DFT results

- Ag4SiGeS6 [Cm], at 2 GPa: r2SCAN average electron effective mass 0.25 mₑ
- NiPdRu2SiGe3 [Cm]: HSE12s calculated energy gap 0.00 eV
- chromium nitride (CrN) [I4/mmm], ε_[100] = -1%, uniaxial: PBEsol volume 8.4 Å³ per atom; vs measured: unstrained CrN (Fm-3m): volume = 8.92 Å³/atom (diffraction)
- InTi4N2S [P-6m2]: PBEsol elastic constant C33 308.9 GPa, elastic constant C44 121.7 GPa, Poisson's ratio (Voigt–Reuss–Hill average) 0.230, vL (polycrystal) 7.366 km s⁻¹, aggregate shear-wave velocity VS 4.364 km s⁻¹, ΘD (elastic) 613.5 K
- C2H18HgN2O12S2 [P-1], at 1 GPa: rVV10 (remark: doubtful: the cell isn't fully relaxed) mh* (harmonic average over directions) 3.548 mₑ
- Zr3S2Te2Se2 [P1], P1 order with 40% unlike pairs: GAM (remark: doubtful: the gap is so narrow that the bands may be crossed or inverted) calculated energy gap 0.11 eV
- MnCo7 intermetallic [Fm-3m], +1% equibiaxial strain in (110): PBEsol (remark: doubtful) magnetic moment per atom 1.69 μB/atom
- rock-salt GaTe: SCAN mean density of states in a window of roughly ±0.2 eV centred on EF 0.368 states/eV per atom, average band velocity magnitude at EF 12.37 10⁵ m/s
- C6H18Cr2N12 [R-3]: r2SCAN+rVV10 average electron effective mass 3.85 mₑ
- TlSbF6 [R-3], using the TlUF6 cell parameters: PBEsol calculated min. direct gap 4.506 eV
- TaNb3B4 [Pm-3m]: SG4 volume 11.9 Å³ per atom
- Li4CuCl5 [R3m]: r2SCAN formation energy per atom -1.77 eV/atom
- Eu2Rh2Al8SiGe3 [I4mm], at 8 GPa: r2SCAN (remark: doubtful) degree of spin polarisation around EF 56.16 %
- FeNiP [P-62m]: PBEsol formation energy per atom -0.58 eV/atom
- barium iridium platinum oxide (BaIrPtO6) [P312], -0.5% equibiaxial strain in (0001): r2SCAN volume 15.4 Å³ per atom
- palladium selenide (Pd2Se3) [R-3m]: HSEsol calculated energy gap 0.00 eV
- C3H5NS2 [P-1], at 6 GPa: r2SCAN+D3(BJ) volume 8.8 Å³ per atom; vs measured: C3H5NS2 (P-1) at ambient pressure: volume = 11.34 Å³/atom (120 K, diffraction)
- CaAg2 intermetallic [Imma]: mBEEF calculated energy gap 0.00 eV
- reidite (ZrSiO4) [I41/a], at 8 GPa: HSE06 calculated energy gap 6.19 eV; vs measured: ZrSiO4 (body-centred tetragonal, I41/amd) at ambient pressure: band gap = 6.5 eV (approximate)
- ordered Mg0.5Hg0.5Te [Pmn2_1]: rSCAN mh* (harmonic average over directions) 0.433 mₑ
- SiCl4 [I-43m], under an applied pressure of 1.5 GPa: HSE06+D3 energy at which optical absorption first reaches 10 per micrometre 7.841 eV, optical reflectivity at a wavelength of 589 nm 5.845 %, n(589 nm) 1.638, k (589 nm) 0.000, n(193 nm) 1.864, k (193 nm) 0.000
- ordered Rb0.5K0.5O3 [C2/m]: MACE-MPA-0 (machine-learned potential) (remark: doubtful: it relaxed to a cell whose proportions differ from the given one's by over 8%) volume 18.9 Å³ per atom
- HfPd3 intermetallic [Pm-3m]: PBEsol volume 15.4 Å³ per atom; vs measured: HfPd3 (P63/mmc): volume = 15.57 Å³/atom (diffraction)
- Fe2Pt7 intermetallic [P-31m], ε_[0001] = +1.5%, uniaxial: PBEsol lattice constant a 4.724 angstrom, lattice constant c 6.757 angstrom, volumetric mass density 18.78 g/cm^3, mean nearest-neighbor separation 2.685 angstrom, shortest Fe–X distance (X in the first shell) 2.683 angstrom, d_max from Fe to its first coordination shell 2.728 angstrom